First-principles data

We ran GFN1-xTB (tight binding) on the molybdenum rhenium sulfide Mo₃ReS₈ (No. 44) (-0.5% biaxial strain parallel to (010)) (remark: doubtful: it relaxed to a cell whose proportions differ from the given one's by over 8%) and found that its volume is 17.6 Å³ per atom. As measured, Pd (Fm-3m) has a volume of 14.71 Å³/atom (diffraction). When face-centered cubic palladium is calculated with DFT-PBE, the volume is 15.5 Å³ per atom. We ran MACE-MPA-0+D3(BJ) (machine-learned potential) on TiHfSnBaO₆ (No. 216) and found that its formation energy is -3.00 eV per atom. We ran DFT-PBE on Al5GaP6 (P31m) (+1.6% biaxial strain in the (0001) plane, other dimensions held) and found that its lowest optical phonon at the zone centre (negative if imaginary) is 100.2 cm⁻¹. When GaB₅N₄P₂ (No. 156) is calculated with DFT (LDA), the density of states within about 0.4 eV of the Fermi level is 0.182 states/eV per atom. We ran MACE-MPA-0 (machine-learned potential) on Mg₃CO (No. 67) and found that its shear modulus (Hill average) is 59.93 GPa and its Young's modulus (Hill average) is 143.1 GPa. When SnWS₂Te₂ (No. 8) is calculated with PBE+D3(BJ), the lattice constant a is 25.89 Å, the lattice constant b is 3.549 Å, the lattice constant c is 6.322 Å, the density is 7.326 g/cm³, the mean distance to the nearest neighbour is 2.612 Å and the β of the conventional cell is 103.9 °. We ran DFT-PBE on a nanosheet of vanadium rhenium sulfide VReS₄ (at the lattice parameters of MoReS₄) and found that its ionization potential is 5.59 eV. We ran MACE-MPA-0 (machine-learned potential) on the hafnium indium nitride Hf₃InN₄ (No. 221) and found that its longitudinal speed of sound in a polycrystal is 5.733 km/s, its transverse speed of sound in a polycrystal is 2.915 km/s and its elastic Debye temperature is 425.5 K. We ran HSE06@PBE on the lithium zinc sulfide Li₆ZnS₄ (No. 186) and found that its calculated smallest direct gap is 4.055 eV. We ran DFT-PBEsol on Hg₄SSe₃ (No. 8) and found that its volume is 28.1 Å³ per atom. We ran DFT-PBE on AgPO₃ (silver metaphosphate) (No. 160) and found that its mean electron effective mass is 0.48 electron masses. We ran revTPSS on ScNbO₄ (scandium niobate) (No. 115) and found that its hole mass (harmonic mean over directions) is 1.216 m_e. In the lab, Se (P21/c) shows a volume of 29.25 Å³/atom (150 K, diffraction). When Se (selenium) (No. 12) is calculated with PBE+D3(BJ), the volume is 22.1 Å³ per atom. In the lab, GaRu (Pm-3m) shows a formation enthalpy of -70.8 kJ/mol (give or take 0.024, by direct synthesis calorimetry). When B2 GaRu (No. 221) is calculated with DFT-PBEsol (remark: doubtful: it includes the strain energy of another functional's geometry), the formation energy is -0.27 eV per atom. We ran SevenNet-0 (machine-learned potential) on the platinum mercury oxide PtHgO₂ (No. 14) (+2% axial strain in the [010] direction) (remark: doubtful: it relaxed to a cell whose proportions differ from the given one's by over 8%) and found that its energy relative to the unstrained cell is 0.552 meV/atom and its uniaxial stress, positive in tension is 0.585 GPa. We ran MACE-MPA-0 (machine-learned potential) on the lead hafnium ruthenium oxide Pb₂HfRuO₆ (No. 87) and found that its lowest optical phonon at the zone centre (negative if imaginary) is -43.61 cm⁻¹. We ran DFT-r2SCAN on GaCuSeTe (No. 123) and found that its lowest optical phonon at the zone centre (negative if imaginary) is -42.05 cm⁻¹. We ran DFT-HSE06 on a nanosheet of Ti₂N₂ClBr (at the lattice parameters of Zr₂N₂ClBr) and found that its calculated band gap is 2.18 eV. When the lead hafnium niobium oxide Pb₂HfNbO₆ (No. 123) (under 9 GPa) is calculated with DFT-PBEsol, the density of states at the Fermi level is 0.369 states/eV per atom. When TaMo3S8 (Pmm2) is calculated with PBE+D3(BJ), the density of states within about 0.4 eV of the Fermi level is 0.229 states/eV per atom. We ran HSEsol on Cu2InGaO4 (P-3m1) (at 3 GPa) and found that its calculated band gap is 1.91 eV. When intermetallic Cu₆AlGa (No. 25) is calculated with SevenNet-l3i5 (machine-learned potential), the shear modulus (Hill average) is 31.94 GPa and the Young's modulus (Hill average) is 88.76 GPa. When Rb₂PdCl₄ (rubidium tetrachloropalladate) (No. 123) (+2.4% biaxial strain parallel to (001)) is calculated with DFT-PBE, the volume is 35.2 Å³ per atom.